## Pb2TaSnO6 (P4/mmm), on the lattice of Ca2TaSnO6
PBEsol results
calculated band gap: 0.00 eV

## WNbCN (I-4m2, No. 119), with the lattice vectors of WCrCN
PBEsol results
calculated band gap: 0.00 eV

## delafossite-type CuTaN2, -1% uniaxial strain parallel to [1-100]
PBE results
calculated band gap: 0.46 eV
measured: unstrained CuTaN2 (delafossite, R-3m): band gap = 1.5 eV (powder, diffuse reflectance)

## AlBN2 (Pmm2, No. 25)
HSE06@PBE results
calculated band gap: 3.65 eV

## ordered Sn1.5Ge0.5C (P6_3mc, No. 186), +3% biaxial strain parallel to (11-20), zero out-of-plane strain
RPBE results
calculated band gap: 0.00 eV

## Mg2Cu2SiGeO8 (Imm2, No. 44), (100) in-plane biaxial strain of +2.4%
PBEsol results
calculated band gap: 0.00 eV

## In3BP4 (P-43m), at 1.5 GPa
HSE06@PBE results
calculated band gap: 1.10 eV

## 19H-SiC, (0001) in-plane biaxial strain of +1.2%
HSE06@PBE results
calculated band gap: 2.84 eV
measured: unstrained SiC (4H, P63mc): band gap = 3.2 eV (300 K)

## Hf2P2S (P-3m1, No. 164)
PBEsol results
calculated band gap: 0.00 eV

## ordered Hf0.5Zr0.5O2 (P2_1, No. 4), (010) in-plane biaxial strain of +1.5%
PBEsol results
calculated band gap: 4.00 eV

## ZrO2 (Pca2_1, No. 29), -2.4% uniaxial strain parallel to [100]
PBEsol results
calculated band gap: 3.81 eV
measured: unstrained ZrO2 (phase not stated): band gap = 5.8 eV

## Zn5S3SeTe (C2221)
PBE0 results
calculated band gap: 3.14 eV